Within r2SCAN, Ca2HfZrP4 (space group P2/m) is found to have a calculated band gap of 0.0 eV. InAl3AsSb3 (space group Pm) was studied in LDA, where its volume equals 28 Å³ per atom. PdPt3S4 (space group Fmmm) was studied in PET-OMAD-S (machine-learned potential), where its energy of formation equals -0.5 eV per atom. Mg3ZnZr4Bi4 (space group I4mm) was studied in r2SCAN, where its density equals 7.677 g/cm³, its mean distance to the nearest neighbour equals 2.954 Å, its lattice constant a equals 6.220 Å, its lattice constant c equals 14.97 Å, its mean distance from Mg to its 9 nearest neighbours equals 3.133 Å and its mean distance from Zn to its 9 nearest neighbours equals 3.054 Å. Within r2SCAN, NaNbO3 (space group R3m) is found to have a highest zone-centre vibration of the computed cell of 949.3 cm⁻¹. BaMnNiAs2 (space group F222) was studied in LDA, where its density of states within about 0.4 eV of the Fermi level equals 0.798 states/eV per atom, its spin polarisation near the Fermi level equals 11.54 % and its largest spin moment on one atom equals 2.545 μB. Y2Au3Zn (space group R-3m) was studied in PBEsol, where its resistivity times mean free path, ρλ (in the basal plane) equals 11.91 10⁻¹⁶ Ω m², its resistivity times mean free path, ρλ (along c) equals 10.75 10⁻¹⁶ Ω m², its Poisson's ratio (Hill average) equals 0.354, its longitudinal speed of sound in a polycrystal equals 3.663 km/s, its transverse speed of sound in a polycrystal equals 1.743 km/s and its elastic Debye temperature equals 215.9 K. Within RS-DDH, Ga5NP4 (space group I-4) (lattice fixed to that of Al5NP4) is found to have a calculated band gap of 2.2 eV. ordered PbSe0.5Te0.5 (space group R3m) was studied in HSE06, where its calculated band gap equals 1.1 eV. Measurements on PbSe0.5Te0.5 (alloy, Fm-3m) find a band gap of 0.3 eV (300 K, optical gap). Ti3Ru3Ir2RhAl3 (space group Imm2) was studied in HSE06, where its energy of mixing from TiRuRhAl and TiRuIrAl in the F-43m structure equals 0.459 meV/atom. rock-salt NaCl (space group Fm-3m) was studied in r2SCAN, where its volume equals 22 Å³ per atom. Experiment gives NaCl (Fm-3m) a volume of 22.43 Å³/atom (diffraction). Within MACE-MPA-0 (machine-learned potential), Sb2Te5 (space group Fdd2) is found to have an energy of formation of 0.0 eV per atom. ZrVNbN3 (space group P3m1) was studied in PBEsol+SOC, where its density of states within about 0.2 eV of the Fermi level equals 0.615 states/eV per atom. Within PET-OMAD-S (machine-learned potential), Nb2Si3C5 (space group R3m) is found to have a volume of 12 Å³ per atom. Ba2CrSbO6 (space group Fm-3m) (biaxially strained by +0.75% in the (111) plane) was studied in PET-OMat-S (machine-learned potential), where its energy relative to the unstrained cell equals 1.430 meV/atom and its mean in-plane stress, positive in tension equals 2.214 GPa. Within r2SCAN, Ti4ZnInN2 (space group P-6m2) is found to have a lowest optical phonon at the zone centre (negative if imaginary) of 78.59 cm⁻¹.